Li₄AgI₅ (space group I4̄, #82) by r2SCAN+rVV10 → average volume per atom 32 Å3/atom
Ca₆AuN₃Br₂ (space group P3̄m1, #164) by r²SCAN → average volume per atom 20 Å3/atom
MnCrAsO₆ (space group P4̄2₁m, #113) by r2SCAN+U → average volume per atom 9 Å3/atom
AgAlSiTe₄ (space group I4̄, #82) by r²SCAN → average volume per atom 31 Å3/atom
Cs2KCdCl5 (space group Pmc21) by r2SCAN+rVV10 → average volume per atom 34 Å3/atom
cubic barium difluoride by PBE → average volume per atom 20 Å3/atom [measured: volume = 19.86 Å³/atom (diffraction)]
ScGa (space group I4₁/amd, #141) by PBE → average volume per atom 20 Å3/atom [measured: ScGa (Cmcm): volume = 19.98 Å³/atom (diffraction)]
MgZnGa (space group P4/nmm) by r²SCAN → average volume per atom 18 Å3/atom